We ran GGA-PBE on FeCoTe2 [Imm2] and found that its magnetic moment per atom is 0.38 μ_B/atom.
When CdZnO2 [P3m1] is calculated with r²SCAN, the atomic volume is 13.9 Å³ per atom.
We ran GGA-PBE on Ga2Al2P3As [Amm2] (+2.4% axial strain along [010] at fixed cross-section) and found that its static εr is 12.5.
When NiPtAl5 [R3m] is calculated with PET-OMat-S (machine-learned potential), the wavenumber of the lowest-lying optical phonon at the Brillouin zone centre (negative if imaginary) is 50.84 1/cm.
When In5AlN6 [Cm] is calculated with GGA-PBE (remark: doubtful: it includes the strain energy of another functional's geometry), the E_f is -0.08 eV per atom.
We ran PET-OMat-S (machine-learned potential) on In3AsSb2 [P3m1] and found that its atomic volume is 34.2 Å³ per atom.
We ran PET-OMat-S (machine-learned potential) on CeYCo6B4 [P6/mmm] (+3% isotropic strain within the (0001) plane) and found that its strain-induced change in total energy is 15.39 meV atom⁻¹ and its average of the two in-plane principal stresses (tension taken as positive) is 7.104 GPa.
When MnBC [P-6m2] is calculated with PET-OMat-S (machine-learned potential), the atomic volume is 8.4 Å³ per atom.
When Y2Sc2AlInSb6 [P2/m] is calculated with r²SCAN, the density is 5.751 g/cm3, the mean nearest-neighbour distance is 2.982 Å, the lattice parameter along the a axis is 7.339 Å, the lattice parameter b is 4.236 Å, the c is 10.59 Å and the conventional-cell β is 90.18 degrees.
When Ba2FeVO6 [P4/mmm] is calculated with r²SCAN (remark: doubtful: it includes the strain energy of another functional's geometry), the E_f is -2.62 eV per atom.
When cadmium metastannate [Pnma] is calculated with SevenNet-0 (machine-learned potential), the relative energy vs. the R-3 polymorph is 21.25 meV atom⁻¹.
When SnZnTe2 [Cm] is calculated with MACE-MPA-0 (machine-learned potential), the atomic volume is 29.2 Å³ per atom.
We ran GGA-PBEsol on kyanite (Al2SiO5) (under 3 GPa pressure) and found that its reciprocal of the direction-averaged inverse hole effective mass is 2.312 m_0.
When TiZrO4 [P-4m2] is calculated with MACE-MPA-0 (machine-learned potential), the atomic volume is 11.1 Å³ per atom.
We ran DFT-LDA on a sheet of Bi2Te2Se (+0.8% biaxial strain in its plane) and found that its CBM effective mass is 0.08 m_0.
When Pd3AuCu4 [Pmm2] is calculated with GGA-PBE (remark: doubtful: it includes the strain energy of another functional's geometry), the E_f is -0.07 eV per atom.
We ran GGA-PBE on Sn2STe [P4/mmm] (under 0.5 GPa pressure) and found that its atomic volume is 29.0 Å³ per atom.
We ran PET-OMat-S (machine-learned potential) on chromium(III) vanadate [P-421m] (+1.2% isotropic strain within the (100) plane) and found that its atomic volume is 10.4 Å³ per atom. As measured, unstrained CrVO4 (Cmcm) has a volume of 11.38 Å³/atom (diffraction).
We ran r²SCAN on Ti3NbSi2Ge2 [Pmmm] (under 16 GPa pressure) and found that its lattice parameter along the a axis is 3.537 Å, its lattice parameter b is 4.280 Å, its c is 7.436 Å, its density is 6.460 g/cm3 and its mean nearest-neighbour distance is 2.555 Å.
We ran RPBE on stannite Cu2HgSiTe4 [I-42m] (remark: doubtful: it includes the strain energy of another functional's geometry) and found that its E_f is -0.06 eV per atom.
When AlBNP [P3m1] (lattice parameters set to AlBNAs values) is calculated with rVV10, the near-Fermi-level density of states (DOS, window half-width ≈ 0.2 eV) is 0.226 states/eV per atom.
When strontium titanium trioxide [P4mm] is calculated with SevenNet-l3i5 (machine-learned potential), the relative energy vs. the R3m polymorph is 0.20 meV atom⁻¹.
We ran DFT-LDA on Re2STe3 [P3m1] and found that its near-Fermi-level density of states (DOS, window half-width ≈ 0.2 eV) is 1.015 states/eV per atom.
We ran GGA-PBE on PbSiSb2 [R3m] (lattice parameters set to PbSiBi2 values) and found that its near-Fermi-level density of states (DOS, window half-width ≈ 0.2 eV) is 0.452 states/eV per atom.